Cd₂MgSe₃(10-10) slab in P-3m1, #164, 3.4 Å film; HSEsol; calculated band-gap energy 1.51 eV
MgZn3Se3Te in P3m1, (11-20) surface, 10.3 Å film; hybrid DFT (HSE06); calculated band-gap energy 2.57 eV
caesium lead triiodide in Cmcm, #63; rSCAN; calculated band-gap energy 2.73 eV
AgCu₃Pd₂(101) slab in P4/mmm, #123, 8.5 Å film; TM; calculated band-gap energy 0.00 eV
Sc3Pt2Ga3 in P-62m, (10-10) surface, 18.3 Å film; HSE12; calculated band-gap energy 0.00 eV
AgSeY₂ in Cmcm, #63; hybrid DFT (HSE06); calculated band-gap energy 0.00 eV
Bi4TeSeS in P21/m; SCAN+rVV10; calculated band-gap energy 0.00 eV
FGaS in P3m1, #156, isolated sheet, 1 layer; HISS; calculated band-gap energy 5.35 eV
wurtzite LiBr in P63mc, (10-10) surface, 7.2 Å film; hybrid DFT (HSE06); calculated band-gap energy 6.12 eV [expt.: bulk LiBr (Fm-3m): band gap 7.6 eV]
As₂BaCaZn(110) slab in Cmc2₁, #36, 8.4 Å film; DFT (r2SCAN); calculated band-gap energy 1.50 eV
BCCoLa(001) slab in P4/nmm, #129, 7.7 Å film; hybrid DFT (HSE06); calculated band-gap energy 0.00 eV
terbium orthotantalate(010) slab in C2/c, #15, 5.5 Å film; HSE12 (remark: doubtful); calculated band-gap energy 6.14 eV [expt.: bulk TbTaO4 (C2/c): band gap 4.0 eV (optical transmittance)]